With r2SCAN, we obtain for Sc3CoSi3 (C2/m) (remark: the magnetic order is undecided) a maximum on-site magnetic moment of 0.70 μB, a spontaneous magnetization of 0.00 T, a magnitude of the spin polarisation P at the Fermi energy of 0.0 % and an energetic preference for ferromagnetism over the lowest-lying alternative ordering of -1 meV per magnetic atom. Experimentally, GdNi2 (Fd-3m) has a saturation magnetisation of 1.696 T (MgCu2 type, 0 K). With r2SCAN, we obtain for GdNi2 (Fd-3m) a maximum on-site magnetic moment of 7.13 μB, a spontaneous magnetization of 1.80 T, a magnitude of the spin polarisation P at the Fermi energy of 19 % and an energetic preference for ferromagnetism over the lowest-lying alternative ordering of 8 meV per magnetic atom. Calculations on ZrBBi (P-3m1) with r²SCAN+rVV10 yield an average volume per atom of 19.3 A^3/atom. Calculations on LaNiReO6 (P21/m) with r²SCAN+U yield a maximum on-site magnetic moment of 1.69 μB, a spontaneous magnetization of 0.00 T and an energetic preference for ferromagnetism over the lowest-lying alternative ordering of -4 meV per magnetic atom. With r2SCAN, we obtain for MoOs3Si2 (P4/mmm) a total magnetic moment per atom of 0.00 μB/atom. Calculations on Sr2Pb(PO4)2 (R3m) with r²SCAN+rVV10 yield an average volume per atom of 12.9 A^3/atom. With r2SCAN, we obtain for Be3Ti7N9 (P3m1) an average volume per atom of 8.8 A^3/atom. Calculations on ZnPt3O6 (Cmmm) with r2SCAN yield a total magnetic moment per atom of 0.00 μB/atom. Calculations on TlAsO3 (R-3) with HSE06 yield a computed direct gap Eg^dir of 3.82 eV. Calculations on BaCdCl4 (I41/a) with r²SCAN+rVV10 yield a formation energy from the elements of -2.20 eV atom⁻¹. Experimentally, MnSe (Fm-3m) has a density of 5.55 g/cm³ (288 K). Experimentally, MnSe (α, Fm-3m) has a cohesive energy of 697.9 kJ/mol (0 K, mass spectrometry). With PBE, we obtain for NiAs-type MnSe (P63/mmc) a ρ_calc of 5.80 g/cm3, a formation energy ΔEcp relative to the most competing phases of 12 meV/atom and a cohesive energy of the solid of 3.69 eV atom⁻¹. Calculations on YCoNi (Imma) with r2SCAN yield a formation energy from the elements of -0.21 eV atom⁻¹. Calculations on RbAsF6 (R-3m) with r²SCAN+rVV10 yield an average volume per atom of 14.7 A^3/atom. With r²SCAN+rVV10, we obtain for RbVOF3 (P4mm) a computed Eg of 2.07 eV. With PBE, we obtain for Ce2B7C (Pmc21) a ρ_calc of 6.03 g/cm3, a formation energy ΔEcp relative to the most competing phases of 23 meV/atom, a cohesive energy of the solid of 6.59 eV atom⁻¹ and a N(EF) of 0.76 per eV per atom. Calculations on HfTaWB6 (P-6m2) with r2SCAN yield a ρ_calc of 12.20 g/cm3, a cohesive energy of the solid of 7.21 eV atom⁻¹ and a N(EF) of 0.34 per eV per atom. Calculations on ScNbO4 (I41/a) with r2SCAN yield a formation energy from the elements of -3.33 eV atom⁻¹. With r2SCAN, we obtain for Cr2V3Se6 (P312) (remark: the magnetic order is undecided) a total magnetic moment per atom of 0.27 μB/atom. Experimentally, CsPbCl3 (Pnma) has a linear thermal expansion coefficient of 42 10⁻⁶/K (295 K). Experimentally, CsPbCl3 (cubic perovskite, Pm-3m) has a Grüneisen parameter of 1.526 (single crystal, 323 K, isotropic Hill average from single-crystal elastic constants, ultrasonic pulse). Calculations on orthorhombic CsPbCl3 (Pnma) with r²SCAN+rVV10, quasi-harmonic to first order yield a mean linear thermal expansion coefficient at 300 K from r2SCAN of 28.3 10⁻⁶/K, a r2SCAN-calculated mean Grüneisen constant at 300 K of 1.64 and a r2SCAN thermal pressure coefficient at 300 K of 1.92 MPa/K. Calculations on MoMn2FeAs2 (P-4m2) (double counting: fixed, kelvin: 600) with PBEsol+DMFT at 600 K with a fixed double counting yield a magnetic-ion character at the poorer band edge in DMFT, set to 0 if gapless or if a wide band determines the gap of 0.0 %. With r2SCAN, we obtain for ZrAuZn (P63/mmc) an average volume per atom of 17.5 A^3/atom. Calculations on K2TiSiO5 (Cmc21) with r2SCAN yield an average volume per atom of 17.7 A^3/atom. Calculations on LiMg2Ni5B (I4mm) with r2SCAN yield a ρ_calc of 5.79 g/cm3, a cohesive energy of the solid of 4.03 eV atom⁻¹ and a N(EF) of 0.21 per eV per atom. Experimentally, Na3Fe2S4 (Pnma) has a volume of 21.00 Å³/atom (diffraction). With PBEsol, we obtain for Na3Fe2S4 (Cmmm) an average volume per atom of 20.5 A^3/atom.